Calculations on Al2In3As3Sb2 [R3m] (+1.5% (10-10) biaxial strain) with HSE06 yield a calculated bandgap energy of 0.00 eV.

Calculations on ZnAg2SiSe3S [P1] with LDA (remark: doubtful) yield a hole effective mass m_h* harmonically averaged over directions of 0.850 m0.

Calculations on rhombohedral lanthanum orthoferrite (+2.4% (0001) biaxial strain, out-of-plane dimension fixed) with vdW-DF-C09 yield a DOS near E_F (about ±0.2 eV) of 0.568 states/eV per atom, a spin polarisation in the vicinity of the Fermi level of -53.22 % and a max. atomic spin moment m_s of 3.303 μB. As measured, unstrained LaFeO3 (Pnma) has an ordered moment of 4.6 μB (for Fe).

With HISS, we obtain for 4H-Ag [P63/mmc] (-2.4% uniaxial strain along [11-20]) a calculated bandgap energy of 0.00 eV. As measured, unstrained Ag (phase not stated) has a band gap of 0 eV (a metal, no gap).

With r²SCAN+D3(BJ), we obtain for β-gallium(II) sulfide (+2% axial strain in the [11-20] direction) (remark: without LO-TO splitting) a maximum zone-center phonon frequency (no LO-TO splitting) of 362 cm-1. Experiment gives unstrained GaS (layered hexagonal, P63/mmc) a highest zone-centre phonon of 359 cm⁻¹ (Raman spectroscopy).

With MS2, we obtain for AlTiIrTa [F-43m] (remark: not the ground state) a formation energy of -0.48 eV per atom.

Calculations on TaCuAg2Te4 [P-42m] with SevenNet-l3i5 (machine-learned potential) yield a formation energy of -0.27 eV per atom.

Calculations on NS2O [P-1] with rVV10 yield a formation energy of -0.19 eV per atom.

With HSE06, we obtain for IrLiCs2Cl6 [P-3m1] a calculated bandgap energy of 3.62 eV.

With WC, we obtain for Ba3Mg3SbAs2H3 [R3] a hole effective mass m_h* harmonically averaged over directions of 0.432 m0 and a ΔH_mix relative to BaMgAsH (P3m1) and BaMgSbH (P3m1) of 3.447 meV/atom.

With HSE06, we obtain for Rb2CaMgF6 [Fm-3m] (at 1.5 GPa) a calculated minimum direct band gap of 9.255 eV.

With SevenNet-0 (machine-learned potential), we obtain for InAgCa2 [Fm-3m] a Hill-averaged shear modulus G_H of 13.73 GPa, an aggregate Young's modulus Y (VRH) of 36.72 GPa, a second-order elastic constant C11 of 51.44 GPa, a second-order elastic constant C12 of 30.52 GPa, a second-order elastic constant C44 of 16.48 GPa and a ν_VRH of 0.337.